With AM05+SOC, we obtain for NiCu4Sn (space group F-43m) (on the lattice of AuCu4Sn) an average DOS within approximately ±0.2 eV of the Fermi level of 0.611 states/eV per atom.

Calculations on MgCu₂SiTe₄ (space group I4̄2m, #121) with optB88-vdW yield a cell volume per atom of 28.7 Å³ per atom.

Calculations on YScCuIn (space group F4̄3m, #216) with PBEsol yield an incompressibility of 77 GPa.

Calculations on HgZn₅S₆ (space group P3m1, #156) with PET-MAD-S 1.6+D3(BJ) (machine-learned potential) yield an incompressibility of 74 GPa.

With r2SCAN+D3(BJ)-ATM, we obtain for NaLuP₂O₆ (space group R3, #146) a mh* (harmonic average over directions) of 3.270 m₀.

Calculations on Zr₃CN (space group R3̄, #148) with PBEsol yield a cell volume per atom of 14.6 Å³ per atom.

Calculations on LaTiNi2Ge2 (space group P-3m1) with LDA yield an average DOS within approximately ±0.2 eV of the Fermi level of 0.632 states/eV per atom.

Calculations on Cd₂MgSe₃ (space group Imm2, #44) with r2SCAN yield a calculated density of 4.814 g/cm^3, a mean nearest-neighbour distance of 2.601 angstrom, a length of lattice vector a of 4.298 angstrom, a lattice parameter b of 12.87 angstrom, a c lattice constant of 6.061 angstrom and a ⟨dNN⟩ (Mg site, 4-fold coordination) of 2.575 angstrom.

With LDA, we obtain for AlB₃P₃As (space group Pm, #6) a ΔHf of -0.16 eV/atom.

With HSE06+BSE, we obtain for SiGe₃N₄O₂ (space group P1, #1) a RI at 589 nm (incl. excitons) of 2.061.

With LDA, we obtain for Ta₃Ni (space group Pm3̄n, #223) an average DOS within approximately ±0.2 eV of the Fermi level of 0.975 states/eV per atom.

With AM05, we obtain for 1T-TiS₂ (uniaxially strained by +1% along [112̄0]) an average DOS within approximately ±0.2 eV of the Fermi level of 0.158 states/eV per atom and an avg. Fermi velocity vF of 2.633 10⁵ m/s.

Calculations on NiCuIn4 (space group P4/mmm) (at 6 GPa) with HSE06 (remark: without LO-TO splitting) yield a top zone-centre optical mode of 215 cm⁻¹.

Calculations on K2AcScSe4 (space group P2/m) with PBEsol yield a lowest zone-center optical phonon frequency (negative if imaginary) of 59.20 cm⁻¹, an average electronic part of the relative permittivity of 5.920 and a polarization-averaged long-wavelength refractive index of 2.433.

Calculations on Cu₃Pt (space group Pmm2, #25) with HSE06 (remark: doubtful: it includes the strain energy of another functional's geometry) yield a ΔHf of -0.14 eV/atom. Experiment gives Cu3Pt (Pm-3m) a formation enthalpy of -43.2 kJ/mol.

With vdW-DF2, we obtain for V4PdPt (space group P2/m) an average DOS within approximately ±0.4 eV of the Fermi level of 1.177 states/eV per atom.